Computed values

crystal; space group; case; observed; method; remark; result
monoclinic Ti2VO5; C2/c; lead-on-titanium substitution (Pb(Ti)), 1 out of 8; -; vdW-DF-cx; doubtful: it includes the strain energy of another functional's geometry; energy of substitution 5.6 eV
tetragonal CaPdAgSi2(100) slab; I-4m2; film thickness 8.4 Å; -; r2SCAN meta-GGA; -; "mean nearest-neighbor separation 2.528 Å; slab thickness between the outermost nuclei 6.647 Å; closest atom–atom distance 2.313 Å"
1T-Ta2CS2; P-3m1; two-dimensional structure, 2 ML; -; TM; -; theoretical band gap 0.0 eV
triclinic MnS5F; P1; two-dimensional structure, 2 ML; -; rVV10; -; magnetization M 0.5 μB per atom
orthorhombic Sr2Zn2BiAsF2; Imma; -; -; HSE06 hybrid DFT; doubtful: the cell and its end members may not have kept one structure; E_mix (ref. SrZnBiF and SrZnAsF, both P4/nmm) 17.07 meV atom⁻¹
rhombohedral Hf6InN; R-3; arsenic-on-nitrogen substitution (As(N)), 1 out of 4; -; r2SCAN+SOC; -; N(E) within ~0.4 eV of EF 0.780 states/eV per atom
monoclinic Cd3Zn2S3Te2; Cm; -; -; HISS; -; theoretical band gap 1.8 eV
tetragonal Rh2NiAl3; P4/mmm; neutral aluminum vacancy (V(Al)) (14-fold site), 24-atom cell, μi = μi(pure element); -; r2SCAN+rVV10; -; formation energy 2.6 eV
BeZnS2; Cm; -; -; WC; -; theoretical direct band gap 3.030 eV
YRhGe; Pnma; (110) surface, 7.2 Å film; -; DFT (PBEsol); -; workfunction 3.7 eV
monoclinic MgMnIn4Se7S; Cm; -; -; PET-OMat-S (machine-learned potential); -; "polycrystalline shear wave velocity 1.847 km/s; ΘD (elastic) 208.3 K"
tetragonal NbMo4(100) slab; I4/m; film thickness 7.1 Å; -; DFT (PBEsol); -; N(E) within ~0.2 eV of EF 1.050 states/eV per atom
rhombohedral Li2RuBr6; R-3; -; -; DFT-LDA; -; theoretical band gap 0.0 eV
Y2CuAl3; P3m1; (11-20) surface, 6.6 Å film; -; PET-OMat-S (machine-learned potential); -; E_surf 1.2 J/m2
AgIn4; I4/m; (001) surface, 7.3 Å film; -; r2SCAN meta-GGA; -; "mean nearest-neighbor separation 2.970 Å; slab thickness between the outermost nuclei 5.108 Å; closest atom–atom distance 2.854 Å"
monoclinic CuSbS2; C2/c; -; CuSbS2 (Pnma): formation enthalpy -126.9 kJ/mol (powder, 298 K, EMF with a Cu+ solid electrolyte); HSE06 hybrid DFT; doubtful: it includes the strain energy of another functional's geometry; ΔEf -0.2 eV atom⁻¹
CaLaCuTe3; P21/m; (001) surface, 9.6 Å film; -; DFT (PBEsol); -; E_surf 0.3 J/m2
tetragonal ZnHfN2; I-42d; -; -; r2SCAN+D3(BJ)+SOC; -; effective mass of electrons 0.62 m0
orthorhombic CdHgSSe(100) slab; Pmn21; film thickness 8.5 Å; -; r2SCAN meta-GGA; -; IP 6.0 eV
La2YScO6; R3; Ti substituting for La (site 2 of 2), 1 in 6; -; PBEsol+U; -; "total spin moment ms of the cell 1 μ_B; highest spin moment of any atom 0.851 μ_B"
hexagonal SrNi2Mg3; P6/mmm; -; -; DFT (PBEsol); -; bulk modulus K 53 GPa
CuAl8; I4/mmm; (100) surface, 8.4 Å film; -; rev-vdW-DF2; -; N(E) within ~0.2 eV of EF 0.349 states/eV per atom
trigonal HfZrSe2Te2; P3m1; indium-on-zirconium substitution (In(Zr)) (site 1 of 2), 1 out of 6; -; rVV10; -; N(E) within ~0.4 eV of EF 0.271 states/eV per atom
cubic ThPt4Ge12; Im-3; neutral germanium vacancy (V(Ge)), 34-atom simulation cell; -; r2SCAN meta-GGA; -; "mean outward NN displacement Δr around the defect 0.143 Å; greatest distance moved by any host atom 0.254 Å"